Simulation summary

Compound; Symmetry; Case; Method; Calculated band gap [eV]; lab value
BaCaIr2N2; P-4m2; -; GGA-PBEsol; 0.00; -
V2Ru3Zn; P4/mmm; -1.6% uniaxial strain along [001]; HSE12; 0.00; -
tetragonal ScBiV₂O₈; I-4m2, no. 119; -; PBEsol0; 4.14; -
HfGe; P63/mmc; -; HISS+SOC; 0.00; HfGe (Pnma): band gap 0 eV (metallic, no gap)
rhombohedral Mg₂Cd₃S₅; R-3m, no. 166; biaxially strained by -1% in the (10-10) plane; SCAN0; 3.04; -
monoclinic CaFeOS; P2₁, no. 4; ε_biax = +2.4% in the (100) plane, all other strains zero; PBEsol+DMFT; 2.15; unstrained CaFeOS (polar hexagonal layered, CaZnOS type, P63mc): band gap 1.43 eV (powder, diffuse reflectance UV-visible spectroscopy)
Li2ZrF6; P-31m; -; LDA (VWN); 6.76; -
orthorhombic ZrAl; Cmcm, no. 63; cell parameters taken from ZrSi; r2SCAN meta-GGA; 0.00; unstrained ZrAl (Cmcm): band gap 0 eV (metallic, no gap)
monoclinic Mo₂TiS₅Se; Cm, no. 8; cell parameters taken from Hf₂TiS₅Se; r²SCAN+rVV10; 0.00; -
rhombohedral MgGe₂; R-3m, no. 166; -; HSEsol+SOC; 0.00; -
RbCdCl3; P63/mmc; -0.75% biaxial strain in the (10-10) plane; r2SCAN meta-GGA; 4.23; -
KZnHgGaSe4; I-4; -; GW (G₀W₀@r²SCAN); 1.28; -
tetragonal Cs₂SeI₄; I4/mmm, no. 139; -; r2SCAN meta-GGA; 1.78; -
rhombohedral Ba₃W₂O₉; R-3m, no. 166; -; DFT-LDA; 2.67; -
trigonal BaSrPt₂As₂; P-3m1, no. 164; -; GGA-PBEsol; 0.00; -
cubic TaCr₂Mn; F-43m, no. 216; -; LAK; 0.00; -
BaZnOS; P63mc; -; r2SCAN meta-GGA; 2.88; BaZnOS (orthorhombic): band gap 3.9 eV
tetragonal BaVO₂H; P4/mmm, no. 123; -; r²SCAN+rVV10; 0.00; -
triclinic Sc₂BrCl₅; P1, no. 1; -; evGW@r²SCAN; 7.67; -
tetragonal Ge₂Si; I4₁/amd, no. 141; biaxially strained by +1% in the (110) plane; HSE06 hybrid DFT; 0.93; -
monoclinic Ga₂SeTe₂; Cm, no. 8; -; HSE06 hybrid DFT; 1.95; Ga2SeTe2 (defect zincblende, vacancies without long-range order, F-43m): band gap 1.27 eV (optical transmission and reflectance)
orthorhombic barium magnesium fluoride (BaMgF₄); Cmc2₁, no. 36; -; HSE06 hybrid DFT; 9.31; optical gap 9.5 eV (absorption onset from transmission and excitation spectra)
rhombohedral Ga₂Al₃Sb₅; R3m, no. 160; -; r²SCAN0; 2.00; -
MgScNO; P4/mmm; at 6 GPa; r²SCANh; 1.92; -
tetragonal In₂GaAl₂Sb₅; I-4m2, no. 119; -; HSE06 hybrid DFT; 0.97; -
rhombohedral Sb₃Al₂PAs₄; R3m, no. 160; -; GGA-PBEsol; 0.00; -
rhombohedral Li₂TaBiO₆; R3, no. 146; biaxially strained by +0.5% in the (0001) plane; BLYP; 1.68; -
F; Cmce; at 3 GPa; DD-r²SCANH; 11.80; -
Cd2Mg3ZnTe6; P1; -; DD-PBE0; 2.50; -
monoclinic Ge₄C; C2/m, no. 12; -; GGA-PBEsol; 0.00; -
monoclinic TaWC; Cm, no. 8; -; HISS; 0.00; -
rhombohedral SnGe; R-3m, no. 166; biaxially strained by -2% in the (0001) plane; HSE06 hybrid DFT; 0.00; -